Simulation summary

At the DFT-PBEsol level, a sheet of HfSe2 shows a conduction band minimum below the vacuum level of 5.02 eV.
At the r2SCAN+rVV10 level, orthorhombic ordered W₀.₂₅Mo₀.₇₅Se₂ in Imm2 shows a hole conductivity effective mass (directional harmonic mean) of 0.917 m0.
According to DFT-PBEsol, tetragonal bismuth selenide Bi₂Se in I4₁/amd (uniaxial [001] strain of +0.5%) has a calculated bandgap of 0.00 eV.
According to DFT-PBE, tetragonal GeSb₂Te₄ in I4̄m2 (at 2 GPa) has an average volume per atom of 30.8 Å3/atom.
According to DFT-PBEsol, Cu6TaVSe8 in P-4m2 (+1% biaxial strain in the (001) plane) has a unit-cell parameter a of 7.940 Å, a lattice constant c of 5.537 Å, a ρ of 5.923 g/cc, a mean nearest-neighbour (NN) spacing of 2.392 Å, a minimum distance from Cu to its nearest neighbors of 2.387 Å and a longest center-to-vertex distance in the Cu coordination polyhedron of 2.441 Å.
At the DFT-PBE level, orthorhombic indium gallium aluminum antimonide InGa₃AlSb₅ in Imm2 (remark: doubtful) shows a Debye temperature Θ_D from the average sound velocity of 226.9 K.
According to DFT-PBEsol, tetragonal gadolinium copper oxide Gd₂CuO₄ in I4/mmm (remark: doubtful) has a DOS within ~0.2 eV of E_F of 0.112 states/eV per atom and a spin polarization near the Fermi level of 14.41 %.
At the DFT-PBE level, rhombohedral Al₂GaLu₄O₁₂Sc in R3 shows a calculated E_g (direct) of 3.808 eV.
At the DFT (r2SCAN) level, monoclinic C₃N₃Nb₂Ti₄ in Pm (+0.8% isotropic strain within the (001) plane) shows a longest center-to-vertex distance in the C coordination polyhedron of 2.193 Å and a strain perpendicular to the (001) plane of -0.536 %.
At the DFT-PBE level, In3GaP2As2 in Cm (+0.8% biaxial strain in the (010) plane) shows an average volume per atom of 26.8 Å3/atom.
At the B3LYP level, GaPO4 in C2221 (+1.6% uniaxial strain along [010]) shows a calculated bandgap of 6.72 eV. Experiment gives unstrained GaPO4 (P3121) a band gap of 7.1 eV.
According to rev-vdW-DF2, rhombohedral PbSSnTe in R3m has a ρ of 6.893 g/cc, a mean nearest-neighbour (NN) spacing of 3.014 Å, a unit-cell parameter a of 4.361 Å, a lattice constant c of 21.31 Å and a mean distance d_avg of the 6 nearest atoms from the Pb site of 3.117 Å.
At the PET-OMAD-S+D3(BJ) (machine-learned potential) level, trigonal SSeZr in P3m1 (uniaxial [112̄0] strain of -1.2%) (remark: without LO-TO splitting) shows a highest-frequency Γ mode without LO–TO splitting of 326 cm^-1.
At the DFT-PBE level, trigonal barium zirconium vanadium sulfide Ba₂ZrVS₆ in P3̄m1 (-1.5% isotropic strain within the (112̄0) plane) shows a unit-cell parameter a of 6.806 Å, a lattice constant c of 5.824 Å, a ρ of 4.278 g/cc, a mean nearest-neighbour (NN) spacing of 2.600 Å, a minimum distance from S to its nearest neighbors of 2.393 Å and a longest center-to-vertex distance in the S coordination polyhedron of 2.537 Å.
At the DFT-PBEsol level, NiSi in P63/mmc shows a DOS within ~0.2 eV of E_F of 0.444 states/eV per atom and an average band velocity magnitude at E_F of 6.932 10⁵ m/s.
At the DFT (r2SCAN) level, Mg2TiGeO6 in R3 shows a calculated bandgap of 3.64 eV.
At the DFT (r2SCAN) level, tetragonal yttrium scandium indium nitride YScInN₃ in I4mm (-2% isotropic strain within the (100) plane) (remark: without LO-TO splitting) shows a highest-frequency Γ mode without LO–TO splitting of 628 cm^-1.
At the PET-MAD-S 1.6 (machine-learned potential) level, ZrTi3O8 in C2/m (+2% biaxial strain in the (001) plane) shows an average volume per atom of 11.2 Å3/atom.
At the r2SCAN+D3(BJ) level, alpha-AgF2 in Pbca shows an average volume per atom of 13.6 Å3/atom. In experiments on it, the volume is 13.59 Å³/atom (diffraction).
At the PET-OMAD-S (machine-learned potential) level, 8H-CSi (uniaxial [11̄00] strain of +0.5%) shows an average volume per atom of 10.4 Å3/atom. Experiment gives unstrained CSi (8-layer polytype, P63mc) a volume of 10.34 Å³/atom (diffraction).
At the DFT (r2SCAN) level, HfTi7Si8 in Fmmm shows a longest center-to-vertex distance in the Ti coordination polyhedron of 2.875 Å.
At the DFT-PBEsol level, cubic niobium antimonide Nb₃Sb in Pm3̄n (+0.8% isotropic strain within the (001) plane) (remark: doubtful) shows a DOS within ~0.2 eV of E_F of 0.483 states/eV per atom.
According to PW91, trigonal ordered W₀.₅Mo₀.₅N in P3̄m1 (-1% isotropic strain within the (0001) plane) has a DOS within ~0.2 eV of E_F of 0.452 states/eV per atom and an average band velocity magnitude at E_F of 7.234 10⁵ m/s.
According to DFT-PBEsol, rhombohedral cadmium tin phosphide CdSnP₂ in R3m has an average volume per atom of 25.2 Å3/atom.
At the DFT (r2SCAN) level, monoclinic NiO₆Si₂Sr in C2/c shows a largest on-site spin moment of 1.720 Bohr magnetons.
According to DFT-PBEsol, hcp Ag has an average volume per atom of 16.6 Å3/atom. In the lab, it shows a volume of 17.81 Å³/atom (diffraction).
According to DFT-PBEsol, tetragonal sodium magnesium antimonide NaMgSb in P4/nmm (remark: without LO-TO splitting) has a highest-frequency Γ mode without LO–TO splitting of 280 cm^-1.
According to DFT-PBE, monoclinic platinum palladium silicide PtPdSi₂ in P2₁/m (remark: doubtful: it includes the strain energy of another functional's geometry) has a formation energy of -0.57 eV per atom.
At the DFT (r2SCAN) level, CrNbS4 in Cmmm (spins alternating (001) planes) shows a net magnetization of 0.00 μ_B/atom.
According to DFT-PBEsol, FeCo2Pd in P4/mmm has a DOS within ~0.2 eV of E_F of 0.897 states/eV per atom, an average band velocity magnitude at E_F of 3.218 10⁵ m/s, a spin polarization near the Fermi level of -67.84 % and a largest on-site spin moment of 2.762 Bohr magnetons.
At the DFT (r2SCAN) level, monoclinic sodium manganese titanium fluoride NaMnTi₂F₁₁ in C2/m shows a largest on-site spin moment of 4.610 Bohr magnetons.
At the DFT-PBEsol level, trigonal C₂SiTi in P3m1 (remark: doubtful) shows a CBM effective mass of 1.16 m0.